gamma-Sn3N4 by r2SCAN meta-GGA → computed least direct gap 0.88 eV; vs experiment: band gap 1.6 eV (γ, spinel, direct, approximate)
rock-salt NiO by vdW-DF3-opt2 → computed least direct gap 1.00 eV; vs experiment: NiO (R-3m): band gap 3.5 eV (4 K, optical reflectivity)
Y3Fe5O12 (Ia-3d) by r2SCAN+D3 → volume 11.7 Å³/atom; vs experiment: volume 11.85 Å³/atom (diffraction)
orthorhombic BaZnF4 (#36) by SCAN → lattice constant a 4.210 Å, lattice constant b 14.410 Å, lattice constant c 5.793 Å; vs experiment: a = 4.204, b = 14.573, c = 5.848 Å (290 K, diffraction, on the paper's own axes)
monoclinic MnB4 (#14) by DFT (PBEsol) → lattice constant a 5.384 Å, lattice constant b 5.331 Å, lattice constant c 5.420 Å, cell angle β 114.60 degrees; vs experiment: a = 5.896, b = 5.367, c = 5.503 Å (monoclinic, P2_1/c setting, powder XRD, on the paper's own axes)
tetragonal PbWO4 by BLYP → isotropic shear modulus 21.1 GPa, isotropic Young's modulus 56.8 GPa, isotropic Poisson's ratio 0.343, elastic constant C11 91.5 GPa, elastic constant C12 52.4 GPa, elastic constant C13 45.0 GPa
FeAl (Pm-3m) by r2SCAN+D3 → energy of formation -0.21 eV/atom; vs experiment: formation enthalpy -50 kJ/mol, or -0.26 eV/atom (B2)
tetragonal La2O2Te (#139) by B3LYP → volume 23.3 Å³/atom; vs experiment: volume 22.13 Å³/atom (diffraction)
CdMoTeO6 (P-421m) by r2SCAN meta-GGA → lattice constant a 5.286 Å, lattice constant c 9.128 Å; vs experiment: a = 5.284 Å (tetragonal)
double perovskite Cs2TlAgBr6 by SCAN → energy of formation -1.17 eV/atom
Ruddlesden-Popper Ba2ZrS4 by r2SCAN meta-GGA → cohesive energy 5.31 eV per atom
zinc-blende CdTe (F-43m) by RPBE → highest phonon at Γ with LO-TO splitting 147 cm⁻¹, LO phonon at Γ 147 cm⁻¹; vs experiment: zone-centre LO phonon 21.2 meV (300 K)
braunite Mn7SiO12 by rev-vdW-DF2 → lattice constant a 9.465 Å, lattice constant c 18.621 Å; vs experiment: a = 9.408 Å (braunite)
monoclinic B4C (#8), based on the r2SCAN crystal structure by DD-r2SCANH → computed band gap 4.08 eV; vs experiment: B4C (R-3m): band gap 2.09 eV (optical measurements)
tetragonal URu2Si2 (#139) by revPBE+D3 (remark: without LO-TO splitting) → top optical phonon 490 cm-1; vs experiment: highest zone-centre phonon 429.1 cm⁻¹ (body-centred tetragonal, single crystal, inelastic neutron scattering)
rutile ZnF2 (P42/mnm) by optB86b-vdW → isotropic shear modulus 33.7 GPa, isotropic Young's modulus 91.5 GPa, isotropic Poisson's ratio 0.358, elastic constant C11 121 GPa, elastic constant C12 96.9 GPa, elastic constant C13 89.5 GPa; vs experiment: shear modulus 39.4 GPa, Poisson's ratio 0.341 (rutile, 298 K, Hill average of single-crystal constants, ultrasonic pulse), C11 125.5 GPa, C12 91.8 GPa, C13 83 GPa